Computed values

| Crystal | Symmetry | Method | Volume [Å³ per atom] | experiment |
|---|---|---|---|---|
| trigonal LaLi6As3 | P31m, no. 157 | r2SCAN meta-GGA | 18.1 | - |
| monoclinic AuAgBr3 | C2/m, no. 12 | r2SCAN+rVV10 | 29.4 | - |
| HgSe | Pnma | r2SCAN+rVV10 | 27.0 | HgSe (F-43m): volume = 28.07 Å³/atom (diffraction) |
| orthorhombic WIrAg2O6 | Cmmm, no. 65 | r2SCAN meta-GGA | 12.4 | - |
| tetragonal W7Ge3 | P4_2/m, no. 84 | r2SCAN meta-GGA | 15.4 | - |
| HfNbSi2 | Pmc21 | r2SCAN meta-GGA | 16.1 | - |
| trigonal OsTi4La7O21 | P-3c1, no. 165 | r2SCAN+U | 12.5 | - |
| tetragonal Nb8TiCrO7 | P4/mmm, no. 123 | r2SCAN meta-GGA | 13.0 | - |
| Fe9F31 | R3 | r2SCAN+U | 13.3 | - |
| Sr3SnOSe4 | Pca21 | r2SCAN meta-GGA | 26.9 | - |
| monoclinic Ga3InS6 | C2/m, no. 12 | r2SCAN+rVV10 | 21.6 | - |
| monoclinic Al2ZnSrS5 | P2_1, no. 4 | r2SCAN meta-GGA | 22.6 | - |